First-principles data

| formula | symmetry | case | observed | theory | remark | result |
|---|---|---|---|---|---|---|
| Ga2GeSb | I4/mmm | - | - | r2SCAN+rVV10 | - | volume 21.4 Å³ per atom |
| Sr5GeAs2 | I4/mmm | - | - | r2SCAN | the magnetic order is undecided | largest atomic moment 0.02 μB; magnetisation 0.02 T; size of the spin polarisation at Fermi level 54 % |
| Co5SiP2 | P4/nmm | - | - | r2SCAN+rVV10 | - | density 7.34 g/cm³; energy above competing phases 55 meV/atom; cohesive energy 5.03 eV/atom; states at Fermi level 0.36 per eV per atom |
| Mg3SbP | R3c | - | - | r2SCAN | - | net moment 0.00 μB per atom |
| TiPd3Zn2 | P-3m1 | double counting: fixed, bands: r2scan, kelvin: 600 | - | r2SCAN+DMFT at 600 K with a fixed double counting, paramagnetic | - | paramagnet's gap by DMFT 0.0 eV; mass enhancement by DMFT 1.25; paramagnet's largest lasting local moment along one axis by DMFT 0.45 μB; largest instantaneous local moment along one axis by DMFT 1.65 μB |
| Mo3Te5 | C2/m | - | - | r2SCAN+rVV10 | - | net moment 0.00 μB per atom |
| cubic spinel Ge3N4 | - | - | highest zone-centre phonon = 856 cm⁻¹ (powder, Raman spectroscopy) | r2SCAN, harmonic | - | lowest optical phonon at Γ (negative if imaginary) by r2SCAN 155 cm⁻¹; highest phonon at Γ without the LO shift by r2SCAN 853 cm⁻¹; lowest phonon among the waves that double the cell (negative if imaginary) by r2SCAN 131 cm⁻¹; most imaginary phonon (negative, or 0 if there is none) by r2SCAN 0 cm⁻¹; top of the phonon spectrum by r2SCAN 856 cm⁻¹; mean phonon frequency by r2SCAN 463 cm⁻¹ |
| NiCo3Mn3Hf | R-3m | - | - | OFR2 | - | density 9.55 g/cm³; states at Fermi level 0.30 per eV per atom |
| Zr4TaB2 | Pmmn | - | - | r2SCAN | - | density 7.87 g/cm³; energy above competing phases 56 meV/atom; cohesive energy 6.58 eV/atom; states at Fermi level 0.80 per eV per atom |
| beta-KSiH3 | - | (210) face | - | r2SCAN | - | surface energy 0.18 J/m² |
| GaMn2Ti2C3 | P63/mmc | double counting: fixed, bands: pbesol, kelvin: 600 | - | PBEsol+DMFT at 600 K with a fixed double counting, paramagnetic | - | paramagnet's gap by DMFT 0.0 eV; mass enhancement by DMFT 3.11; electronic heat capacity coefficient γ by DMFT, per formula unit 65.5 mJ/(mol K²); paramagnet's largest lasting local moment along one axis by DMFT 1.44 μB; largest instantaneous local moment along one axis by DMFT 2.33 μB |
| Bi4Se5 | P-3m1 | - | - | r2SCAN | - | calculated band gap 0.00 eV |